[MACE-MPA-0 (machine-learned potential)] Ga2Al3P4As [R3m]: volume = 21.3 Å³ per atom
[GGA-PBEsol] C1 N2 Nb1 Ti2 [I4mm]: energy of formation = -1.43 eV per atom
[SevenNet-l3i5 (machine-learned potential)] Ca1 Cu1 O4 Pb1 [I4mm]: lowest optical phonon at the zone centre (negative if imaginary) = -83.86 cm⁻¹
[PET-OMAD-S (machine-learned potential)] NiAs-type CuSn (remark: without LO-TO splitting): top optical phonon = 232 cm⁻¹
[GGA-PBEsol] Hf1 N3 Nb1 Ta1 [P3m1]: density of states within about 0.2 eV of the Fermi level = 0.379 states/eV per atom
[LDA] Al1 Cl3 [C2/m]: mean electron mass = 1.00 electron masses
[HSE06@PBE] Al1 N1, atomically thin sheet: calculated band gap = 4.09 eV
[LDA] Ge3 Pt7 Si5 Ti1 [Pm], +0.75% uniaxial deformation along [100]: volume = 15.3 Å³ per atom
[GGA-PBEsol] wadsleyite (Mg₂SiO₄): volume = 9.7 Å³ per atom [experiment: volume 9.61 Å³/atom (diffraction)]
[GGA-PBEsol] ordered Hf₀.₅Zr₀.₅O₂ [P2₁/c]: volume = 12.5 Å³ per atom
[GGA-PBEsol] Bi1 Mg3 Sb1 [P3m1], under biaxial strain of +1.6% in the (0001) plane, other dimensions fixed: mean distance to the nearest neighbour = 2.946 Å, shortest distance from Bi to its first shell of neighbours = 2.917 Å, longest distance from Bi to its first shell of neighbours = 3.158 Å
[GGA-PBE] MgZnO2 [P3m1]: volume = 12.3 Å³ per atom
[r²SCAN] Hg1 Pt3 [Pm3̄m], under biaxial strain of -0.8% in the (111) plane: density of states within about 0.2 eV of the Fermi level = 0.936 states/eV per atom, mean Fermi velocity = 4.071 10⁵ m/s, energy relative to the unstrained cell = 1.121 meV/atom, mean in-plane stress, positive in tension = -1.446 GPa
[AM05] Na1 Ni1 O2 [P2₁/c], under biaxial strain of +2% in the (001) plane: net moment = 0.25 μB per atom
[PBE+D3(BJ)] B2 N1 P1 [P3m1], 2 GPa: change in volume = -3.553 %
[PBE+D3(BJ)] Hg2PI [R3m], -1.2% uniaxial strain along [11-20] (remark: doubtful): density of states within about 0.2 eV of the Fermi level = 0.051 states/eV per atom
[SCC-DFTB (tight binding)] hcp Ag, +0.5% uniaxial deformation along [0001]: density of states within about 0.2 eV of the Fermi level = 0.353 states/eV per atom, mean Fermi velocity = 10.80 10⁵ m/s, energy relative to the unstrained cell = 0.208 meV/atom, uniaxial stress, positive in tension = 0.428 GPa
[GW (G₀W₀@PBE)] B1 ZnO: calculated smallest direct gap = 3.400 eV [experiment: ZnO (P63mc): band gap 3.2 eV (300 K)]
[r²SCAN] C2 K2 Pd1 [P3̄m1]: mean electron mass = 0.39 electron masses
[MEAM (force field)] Cu1 Pt3 [Pmmm], uniaxially strained by +2.4% along [001], zero transverse strain: energy relative to the unstrained cell = 7.400 meV/atom, uniaxial stress, positive in tension = 6.564 GPa
[GGA-PBE] hcp Ru [P63/mmc], +3% biaxial strain in the (10-10) plane, other dimensions held (remark: without LO-TO splitting): top optical phonon = 196 cm⁻¹
[LDA] As2 Si1 Zn1 [P3m1]: density of states within about 0.2 eV of the Fermi level = 0.210 states/eV per atom, mean Fermi velocity = 4.180 10⁵ m/s
[GGA-PBEsol] moganite (SiO₂), +1% uniaxial deformation along [001] (remark: doubtful): hole mass (harmonic mean over directions) = 2.899 m_e
[HSE06@PBE] ordered AlSe₀.₅S₀.₅ [P6̄m2]: calculated band gap = 1.99 eV